With GGA-PBE, we obtain for NbZrCSi (R3m) a cell volume per atom of 15.1 Å³ per atom.
Calculations on ZnHgSeTe (P3m1) with GGA-PBE yield a lattice parameter a of 4.364 Å, a lattice parameter c of 7.274 Å, a ρ_calc of 6.541 g/cm³ and an avg. NN distance rNN of 2.643 Å.
With GGA-PBEsol, we obtain for 4H-ZnS (P63mc) (started as P63mc) a ρ_calc of 4.204 g/cm³, an avg. NN distance rNN of 2.320 Å, a lattice parameter a of 3.787 Å, a lattice parameter c of 12.40 Å and a shortest Zn–X distance (X any atom) of 2.319 Å. Measurements on it find a = 3.814, c = 12.46 Å (4H). Measurements on ZnS (phase not stated) find a density of 3980 kg/m³, or 3.98 g/cm³ (298 K).
Calculations on Ga3Y2N5 (Immm) with GGA-PBE yield a cell volume per atom of 12.1 Å³ per atom.
Calculations on Bi3Pd4Sb (P-6m2) with MACE-MPA-0 (machine-learned potential) yield a softest optical mode frequency at q = 0 (negative if unstable) of 42.05 cm^-1.
Calculations on manganese mononitride (Fm-3m) with AM05 yield a net magnetization of 1.33 Bohr magnetons per atom.
With PET-OMAD-S (machine-learned potential), we obtain for Cu2GaAlSe4 (I-4) (+1.5% uniaxial strain along [100]) a cell volume per atom of 21.5 Å³ per atom.
With PET-MAD-S 1.6 (machine-learned potential), we obtain for spinel zinc indate (+2.4% uniaxial deformation along [001]) a strain energy Es of 2.877 meV atom⁻¹ and a σ (uniaxial, tension positive) of 3.134 GPa.
Calculations on bcc Fe (Im-3m) with GGA-PBE yield a net magnetization of 2.31 Bohr magnetons per atom. Measurements on it find a saturation moment per atom of 2.22 μB (from saturation magnetisation).
Calculations on Zn2Ca (P6/mmm) (ε_biax = -2% in the (0001) plane) with r²SCAN (remark: doubtful) yield a strain energy Es of 3.821 meV atom⁻¹.
Calculations on zinc-blende gallium(III) arsenide (-2% uniaxial deformation along [001]) with MACE-MPA-0 (machine-learned potential) yield a cell volume per atom of 23.5 Å³ per atom. In the lab, unstrained GaAs (F-43m) shows a volume of 22.59 Å³/atom (diffraction).
With HSEsol, we obtain for cubic perovskite potassium nickel trifluoride (Pm-3m) a highest spin moment of any atom of 1.762 μB. In the lab, KNiF3 (Pm-3m) shows an ordered moment of 1.9 μB (perovskite, for Ni, neutron diffraction).
Calculations on MnSnCl6 (R3) (+2% biaxial strain in the (0001) plane) with r²SCAN yield a net magnetization of 0.62 Bohr magnetons per atom.
Calculations on GaIn4N2As3 (R3m) with GGA-PBE yield a density of electronic states g(E) within roughly 0.2 eV on either side of the Fermi level of 0.146 states/eV per atom.
With GW (G0W0@PBE), we obtain for GaAl4YN6 (P3m1) a theoretical smallest direct gap of 3.649 eV.
Calculations on MnCl2 (C2/m) with rev-vdW-DF2 (remark: doubtful) yield an electron effective mass of 2.26 m₀.